| crystal | symmetry | system | experiment | theory | remark | calculated Eg (direct) [eV] |
|---|---|---|---|---|---|---|
| GaS | P-6m2 | on the lattice of GaSe | unstrained GaS (P63/mmc): smallest direct gap 2.92 eV (modulated reflectance at room temperature) | revPBE+D3 | - | 0.683 |
| SiGe | R3m | +1% biaxial strain in the (0001) plane | - | GW (G0W0@PBE) | - | 0.842 |
| hexagonal GeSb₄Te₇ | - | biaxially strained by -2% in the (0001) plane | - | PBE0@PBE | doubtful: the step to a band edge, which was taken from another method's bands, may not hold here | 0.857 |
| CdMg₂S₅Zn₂ | R3m, no. 160 | - | - | rSCAN | - | 2.333 |